AlAgTa6 (Pm-3) ((001) plane strained biaxially by +1.5%) was studied in EAM (force field), where its average volume per atom equals 19 A^3/atom.

Within PBE, CsH2SbO4 (P21) is found to have an enthalpy of formation of -1.3 eV/atom.

body-centered cubic Ag was studied in r²SCAN+D3(BJ), where its near-Fermi-level density of states (DOS, window half-width ≈ 0.2 eV) equals 0.269 states/eV per atom, its ⟨vF⟩ equals 14.42 10⁵ m/s, its C11 equals 104.9 GPa, its C12 equals 114.6 GPa and its C44 equals 63.81 GPa.

cubic perovskite TiEuO3 (-1% axial strain in the [110] direction) was studied in PBE (remark: doubtful), where its near-Fermi-level density of states (DOS, window half-width ≈ 0.2 eV) equals 0.772 states/eV per atom and its spin polarization near the Fermi level equals 73.67 %.

Within PET-OMat-S (machine-learned potential), Co8W2NbTi (P3m1) is found to have a C44 of 73.55 GPa, an isotropic Poisson ratio (VRH) of 0.298, a vL (polycrystal) of 5.540 km/s, a transverse acoustic velocity vT in polycrystalline form of 2.972 km/s and a θD from the mean sound velocity of 429.0 K.

Ca2MgPdCd (Imm2) was studied in PBE, where its near-Fermi-level density of states (DOS, window half-width ≈ 0.2 eV) equals 0.602 states/eV per atom.

B1 PbSe (+3% axial strain in the [110] direction) was studied in rev-vdW-DF2, where its strain energy per atom equals 4.290 meV per atom and its uniaxial stress σ (positive in tension) equals 1.588 GPa.

Within PBE, Pt3Fe (Pm-3m) (on the lattice of Ni3Fe) is found to have a θD from the mean sound velocity of 506.1 K.

ordered Ge0.25Si0.75O2 (C2/m) ((100) plane strained biaxially by -0.75%) was studied in HSE06@PBE, where its computed minimum vertical band gap equals 6.078 eV.

A freestanding sheet of AlN (both in-plane lattice constants changed by +0.8%) was studied in HSE06, where its computed energy gap equals 3.9 eV.

Within MS2, TiZrCa2O6 (P4/mmm) (remark: doubtful) is found to have a direction-averaged hole mass mh (harmonic mean) of 1.338 m_0.

Ag2Cu2Al3 (I4mm) (+1% biaxial strain in the (001) plane) was studied in r2SCAN, where its near-Fermi-level density of states (DOS, window half-width ≈ 0.2 eV) equals 0.202 states/eV per atom, its strain energy per atom equals 0.848 meV per atom and its mean biaxial stress (tension positive) equals 0.945 GPa.

TiSiO4 (P2) (+3% biaxial strain in the (100) plane, other dimensions held) was studied in B3LYP, where its computed minimum vertical band gap equals 5.768 eV.

MoVTe4 (P2/m) was studied in rVV10 (remark: doubtful), where its enthalpy of formation equals -0.1 eV/atom.

Within PBE, NbSiC2 (P63mc) is found to have a near-Fermi-level density of states (DOS, window half-width ≈ 0.2 eV) of 0.415 states/eV per atom.

PdMn3N (P-4m2) was studied in MACE-MPA-0 (machine-learned potential) (remark: doubtful), where its average volume per atom equals 12 A^3/atom. Measurements on PdMn3N (Pm-3m) find a volume of 12.60 Å³/atom (diffraction).